## Co8H (No. 225), double counting: fixed, kelvin: 600
PBEsol+DMFT at 600 K with a fixed double counting, paramagnetic results
DMFT-calculated electronic gap of the paramagnet: 0.0 eV
DFT+DMFT mass enhancement factor: 2.2
DMFT Sommerfeld coefficient per mole of formula units: 114.2 mJ/(mol K²)
max. long-lived local moment mz (DMFT, PM phase): 0.8 Bohr magnetons
highest DMFT-calculated instantaneous local moment along the quantization axis: 1.64 Bohr magnetons

## Ga2Gd (No. 131)
DFT-r2SCAN results
theoretical density: 7.72 g/cm3
E_compound − E_competing phases: 8 meV atom⁻¹
cohesive energy: 3.97 eV/atom
Fermi-level density of states: 0.46 per eV per atom

## Ni6CrAs (No. 225)
DFT-PBE results
net magnetization: 0.3 μ_B/atom

## NaCl-type lithium bromide
DD-r2SCANH with spin-orbit coupling results
excess of the smallest direct bandgap over the fundamental bandgap at the DD-r2SCANH level: 0.00 eV

## Sr2MnRuO6 (I4/m)
r2SCAN+rVV10 results
theoretical density: 6.05 g/cm3
E_compound − E_competing phases: 11 meV atom⁻¹
cohesive energy: 5.51 eV/atom
Fermi-level density of states: 0.09 per eV per atom

## Zr2Pb (I4/mmm)
DFT-r2SCAN results
theoretical density: 9.16 g/cm3
E_compound − E_competing phases: 23 meV atom⁻¹
cohesive energy: 5.04 eV/atom
Fermi-level density of states: 0.77 per eV per atom

## CuPt-ordered GaInAs2
r2SCAN+rVV10 results
net magnetization: 0.0 μ_B/atom

## LaRh2Sn2 (P4/nmm)
DFT-PBE results
theoretical density: 8.69 g/cm3
E_compound − E_competing phases: -27 meV atom⁻¹
cohesive energy: 5.14 eV/atom
Fermi-level density of states: 0.70 per eV per atom

## BiPdCa (No. 62)
DFT-r2SCAN results
volume: 24 Å³/atom

## Zr6Rh2Au (I4/mcm)
DFT-r2SCAN results
net magnetization: 0.0 μ_B/atom

## MoMnKCl6 (No. 26)
r2SCAN+U+rVV10 results
volume: 28 Å³/atom

## Fe2ScCa2Si3 (No. 63)
DFT-r2SCAN results
net magnetization: 0.0 μ_B/atom

## RhRuMnSb (No. 216)
DFT-r2SCAN results
maximum local magnetic moment: 3.92 Bohr magnetons
magnetization: 0.96 T
magnitude of the spin polarization at the Fermi level: 94 %
energy of the lowest non-ferromagnetic order relative to the ferromagnetic state: 137 meV per magnetic atom

## VWB4 (P6/mmm)
DFT-r2SCAN results
net magnetization: 0.0 μ_B/atom

## LiC2N3 (No. 36)
DFT-r2SCAN results
volume: 6 Å³/atom

## Eu3Pd2 (R-3)
DFT-r2SCAN results
formation energy: -0.6 eV/atom

## Sn2LuTlS4 (No. 160), no spin
r2SCAN+rVV10 results
theoretical direct band gap: 1.00 eV

## In2Rh3Ba (No. 191), no spin
DFT-r2SCAN results
volume: 21 Å³/atom

## AcLi2Si2 (No. 139)
DFT-r2SCAN results
net magnetization: 0.0 μ_B/atom

## In2BaO4 (No. 11)
DFT-PBEsol results
PBEsol temperature derivative of pressure at constant volume and 300 K: 2.75 MPa/K

## AuRbS (No. 63)
DFT-HSE06 results
net magnetization: 0.0 μ_B/atom

## BiCd4O10B3 (No. 8)
DFT-r2SCAN results
volume: 12 Å³/atom
experimental value: volume 12.21 Å³/atom (293 K, diffraction)

## BeCr2O4 (beryllium chromite) (No. 227)
DFT-PBE results
formation energy: -2.2 eV/atom

## PaTlF6 (No. 67)
DFT-r2SCAN results
theoretical direct band gap: 3.23 eV